SnAl2O5 (Pnnm, #58) was studied in GGA-PBEsol, where its formation energy per atom equals -2.4 eV/atom.

In4NSb3 (I222) was studied in r²SCAN (remark: doubtful: it includes the strain energy of another functional's geometry), where its formation energy per atom equals 0.2 eV/atom.

Within GGA-PBEsol, Mg4Eu3Sr (P4/mmm, #123) is found to have a formation energy per atom of -0.1 eV/atom.

NiMo4 (Fmmm, #69) was studied in SevenNet-0 (machine-learned potential), where its formation energy per atom equals 0.0 eV/atom.

MgCd2Hg2Se5 (R3m) was studied in optB88-vdW (remark: doubtful: it includes the strain energy of another functional's geometry), where its formation energy per atom equals -0.6 eV/atom.

CuNi5P (P4/mmm, #123) was studied in RPA@PBEsol (remark: doubtful: it includes the strain energy of another functional's geometry), where its formation energy per atom equals -0.2 eV/atom.

Within r²SCAN, Ag3CuS2 (I41/a) is found to have a formation energy per atom of -0.2 eV/atom.

Within HSE06, AgPt2Sc (P4/mmm, #123) (remark: doubtful: it includes the strain energy of another functional's geometry) is found to have a formation energy per atom of -0.9 eV/atom.

Co6VTa (Pmm2, #25) was studied in OFR2 (remark: doubtful: it includes the strain energy of another functional's geometry), where its formation energy per atom equals -0.1 eV/atom.

Within r²SCAN, GdAuOSe (P4/nmm) is found to have a formation energy per atom of -2.0 eV/atom.

Within LDA, Ga2B4N3As3 (Amm2, #38) (remark: doubtful: it includes the strain energy of another functional's geometry) is found to have a formation energy per atom of 0.0 eV/atom.

CaLa2BaS5 (I4/mcm, #140) was studied in PET-OMat-S (machine-learned potential), where its formation energy per atom equals -2.0 eV/atom.

Pt2Cr (Cm, #8) was studied in MACE-MPA-0 (machine-learned potential), where its formation energy per atom equals -0.1 eV/atom.

Within r2SCAN+rVV10, FeScO3 (P4mm, #99) is found to have a formation energy per atom of -2.5 eV/atom.

ZrW4TaN6 (P-6m2, #187) was studied in GGA-PBEsol, where its formation energy per atom equals -0.7 eV/atom.

Within r²SCAN, Bi3Ga2AlCd3Te3 (Cm, #8) (Cm ordered phase, 56% dissimilar pairs) is found to have a formation energy per atom of -0.3 eV/atom.

RuCu8 (I4/mmm, #139) was studied in GGA-PBEsol, where its formation energy per atom equals 0.1 eV/atom.

TiCo2Al (P4/mmm) was studied in GGA-PBEsol, where its formation energy per atom equals -0.6 eV/atom. As measured, TiCo2Al (Fm-3m) has a formation enthalpy of -220 kJ/mol, or -0.57 eV/atom (powder, 298 K, high-temperature direct synthesis calorimetry).

Within SG4, InScSe2 (P-3m1, #164) is found to have a formation energy per atom of -1.1 eV/atom.

IrCo3Ni (Imm2) was studied in PET-OMat-S (machine-learned potential), where its formation energy per atom equals 0.0 eV/atom.

Al2In3BP6 (P3m1, #156) was studied in HSE06 (remark: doubtful: it includes the strain energy of another functional's geometry), where its formation energy per atom equals -0.3 eV/atom.

CdMgLi2Sb2 (P-4m2, #115) was studied in GGA-PBEsol, where its formation energy per atom equals -0.5 eV/atom.

Ni2CoTiGe2 (P4mm, #99) was studied in HSE06 (remark: doubtful), where its formation energy per atom equals -0.4 eV/atom.

Within GGA-PBEsol, Au2Ta (Cmmm, #65) is found to have a formation energy per atom of 0.1 eV/atom.